{"formula": "ordered Mg0.25Cd0.25Zn0.25Hg0.25Te", "sg": "Pmm2", "case": "+2% uniaxial strain along [010]", "xc": "hybrid DFT (HSE06)", "calculated band gap [eV]": 1.45}
{"formula": "AlGa2N3", "sg": "C222_1", "xc": "DFT-PBEsol", "calculated band gap [eV]": 2.47, "observed": "AlGa2N3 (alloy, P63mc): band gap 4.09 eV (film, photoluminescence peak)"}
{"formula": "RbAsF4", "sg": "C2", "xc": "DFT-PBEsol", "calculated band gap [eV]": 4.74}
{"formula": "Sn3Si3C4Ge2", "sg": "Cm", "case": "+1.6% biaxial strain in the (001) plane, other dimensions held", "xc": "DFT (r2SCAN)", "calculated band gap [eV]": 0.00}
{"formula": "ReTaS2Se2", "case": "atomically thin sheet", "xc": "DFT (LDA)", "calculated band gap [eV]": 1.18}
{"formula": "Mn3Zr2Hf", "sg": "P-3m1", "case": "no spin", "xc": "DFT (LDA)", "calculated band gap [eV]": 0.00}
{"formula": "Sc2S3", "sg": "Fddd", "case": "at 0.5 GPa", "xc": "hybrid DFT (HSE06)", "calculated band gap [eV]": 1.97, "observed": "Sc2S3 (Fddd) at ambient pressure: band gap 2.78 eV"}
{"formula": "ordered In0.25Al0.75As0.125P0.125Sb0.75", "sg": "Cm", "xc": "DFT (LDA)", "remark": "doubtful: the gap is so narrow that the bands may be crossed or inverted", "calculated band gap [eV]": 0.09}
{"formula": "IrCr9", "sg": "C2/m", "xc": "DFT-PBEsol", "remark": "doubtful", "calculated band gap [eV]": 0.00}
{"formula": "ZnPd2Ca2", "sg": "Immm", "xc": "BLYP", "calculated band gap [eV]": 0.00}
{"formula": "ordered Y2Si0.5Ge0.5Te", "sg": "Imma", "case": "Imma order with 62% unlike pairs", "xc": "hybrid DFT (HSE06)", "calculated band gap [eV]": 0.00}
{"formula": "GaCuMg2Se4", "sg": "I-4", "case": "at 2 GPa", "xc": "LDA+U", "calculated band gap [eV]": 1.34}
{"formula": "C6H6IN", "sg": "P2_1/m", "xc": "HISS", "calculated band gap [eV]": 5.00}
{"formula": "Al5Ru2Ti", "sg": "P2/m", "case": "on the lattice of TiNi2Al5", "xc": "hybrid DFT (HSE06)", "calculated band gap [eV]": 0.00}
{"formula": "Ba2KO6Cl", "sg": "R-3m", "xc": "hybrid DFT (HSE06)", "calculated band gap [eV]": 3.96}
{"formula": "Be2PN3", "sg": "Cmc2_1", "xc": "DD-RSH-CAM", "calculated band gap [eV]": 7.37}